Calculated properties

lanthanum mononitride (R3m, no. 160) by r²SCAN → volume per atom 18.8 A^3/atom [measured: LaN (Fm-3m): volume 18.62 Å³/atom (diffraction)]
Cu<sub>2</sub>TaTe<sub>4</sub>Tl (C2, no. 5) by r²SCAN+rVV10 → volume per atom 29.8 A^3/atom
Al<sub>4</sub>Na<sub>2</sub>O<sub>7</sub> (P-1, no. 2) by r²SCAN → volume per atom 10.2 A^3/atom
Ti6CuCd (Pm-3, #200) by r²SCAN → volume per atom 16.6 A^3/atom
Ba<sub>4</sub>HfO<sub>12</sub>Ti<sub>3</sub> (R3m, no. 160) by r²SCAN → volume per atom 13.2 A^3/atom
As<sub>5</sub>La<sub>3</sub>Th<sub>2</sub> (I4/mmm, no. 139) by r²SCAN+rVV10 → volume per atom 28.2 A^3/atom
Cs<sub>3</sub>RbS<sub>3</sub>Te<sub>3</sub> (P1, no. 1) by r²SCAN+rVV10 → volume per atom 37.1 A^3/atom
FNO<sub>5</sub>S (R3m, no. 160) by rev-vdW-DF2 → volume per atom 14.3 A^3/atom